| formula | space group | case | lab value | theory | remark | result |
|---|---|---|---|---|---|---|
| Be2Si2P3As | Pm, #6 | P1-ordered, unlike-pair fraction 50% | - | PBEsol | - | formation enthalpy -0.27 eV/atom |
| Mo2CrNbN4 | P-3m1 | - | - | MACE-MPA-0 (machine-learned potential) | - | Hill-averaged shear modulus GH 171.7 GPa; VRH Young's modulus 448.4 GPa; C11 607.0 GPa; C12 262.2 GPa; C13 252.7 GPa; C33 725.4 GPa |
| CuS2O7 | P-1, #2 | - | - | PBEsol | - | crystallographic density Dx 2.905 g/cm3; average nearest-neighbor distance 1.519 Å; unit-cell parameter a 5.069 Å; unit-cell edge length b 6.771 Å; unit cell dimension c 8.159 Å; mean Cu-site bond distance (CN = 6) 2.083 Å |
| Sc4PdAu2Ga | R-3m, #166 | - | - | PBEsol | without LO-TO splitting | highest Γ-point phonon frequency 227 cm^-1 |
| lanthanum cobaltate (LaCoO3) | Imma, #74 | - | LaCoO3 (phase not stated): saturation moment per atom 0.14 μB (epitaxial film under tensile strain) | WC | - | net magnetization 0.26 μB per atom |
| SrCa3O4 | Pm-3m, #221 | - | - | RPA@r2SCAN | - | formation enthalpy -3.15 eV/atom |
| HfZr2PdNi3Sb4 | Pm, #6 | (001) in-plane biaxial strain of +0.8% | - | r2SCAN-L | - | theoretical Eg 0.00 eV |
| Cd4GeSiO8 | P2/m | - | - | GW (G0W0@PBE) | - | theoretical minimum direct band gap 1.840 eV |
| Ca2Sc2O5 | C2/m | - | - | TASK | - | theoretical minimum direct band gap 4.871 eV |
| AsTe | Fm-3m, #225 | uniaxially strained by +1% along [001], zero transverse strain | - | PBEsol | - | DOS within ~0.2 eV of EF 0.508 states/eV per atom; mean magnitude of the group velocity on the Fermi surface 15.50 10⁵ m/s; energy difference ΔE with respect to the unstrained lattice 1.029 meV per atom; uniaxial stress σ (positive in tension) 1.502 GPa |
| chalcopyrite CdSnP2 | I-42d | +1% biaxial strain in the (100) plane | - | PET-OMat-S (machine-learned potential) | - | atomic volume 26.5 Å³ per atom |
| L10 CoPt | P4/mmm | - | volume 13.34 Å³/atom (diffraction) | PET-OMat-S (machine-learned potential) | - | atomic volume 13.4 Å³ per atom |
| sinoite (disilicon dinitride oxide) | - | - | formation enthalpy -925 kJ/mol (sinoite, 298.15 K) | SevenNet-l3i5+D3(BJ) (machine-learned potential) | - | formation enthalpy -1.73 eV/atom |
| La2Cu4P3 | I-4m2 | on the lattice of La2Pd4P3 | - | r2SCAN | - | theoretical Eg 0.00 eV |
| BaAsO3 | Fm-3m, #225 | - | - | SevenNet-l3i5 (machine-learned potential) | - | formation enthalpy -1.85 eV/atom |
| W2S2SeTe | P3m1, #156 | (0001) in-plane biaxial strain of -3% | - | MACE-MPA-0+D3(BJ) (machine-learned potential) | - | energy difference ΔE with respect to the unstrained lattice 25.85 meV per atom; mean biaxial stress (tension positive) -7.204 GPa |
| AuSn4InSb4 | P2, #3 | - | - | PBEsol | - | unit-cell parameter a 6.589 Å; unit-cell edge length b 6.529 Å; unit cell dimension c 6.639 Å; crystallographic density Dx 7.998 g/cm3; average nearest-neighbor distance 2.920 Å; cell angle beta (conventional cell) 112.2 ° |
| Ga4TeS3 | Pm, #6 | - | - | rev-vdW-DF2 | - | theoretical minimum direct band gap 0.862 eV |
| Au2GaSb2 | Cmc2_1, #36 | - | - | SevenNet-l3i5 (machine-learned potential) | - | B0 59 GPa |
| MgCdB4 | Cm, #8 | - | - | PET-MAD-S 1.6 (machine-learned potential) | - | Hill-averaged shear modulus GH 83.75 GPa; VRH Young's modulus 211.5 GPa; highest Γ-point phonon frequency of the simulation cell 820.6 cm^-1; energy relative to the Pmmm ordering -7.117 meV per atom; νH 0.263; polycrystalline longitudinal sound velocity 7.312 km/s |
| hcp copper | P6_3/mmc, #194 | - | Cu (Fm-3m): bulk modulus 139 GPa (99.90% pure) | r2SCAN | - | B0 160 GPa |
| ScAg5As | P4/mmm | - | - | MACE-MPA-0 (machine-learned potential) | - | B0 69 GPa |
| TaNbCo4Mo2 | P-4m2, #115 | under biaxial strain of +1.5% in the (001) plane, other dimensions fixed | - | r2SCAN | - | average nearest-neighbor distance 2.606 Å; minimum first-shell distance around Ta 2.607 Å; maximum first-shell Ta–neighbour separation r_max 2.623 Å |
| AuAg | P4/nmm, #129 | - | - | HSEsol | doubtful | mean magnitude of the group velocity on the Fermi surface 11.61 10⁵ m/s |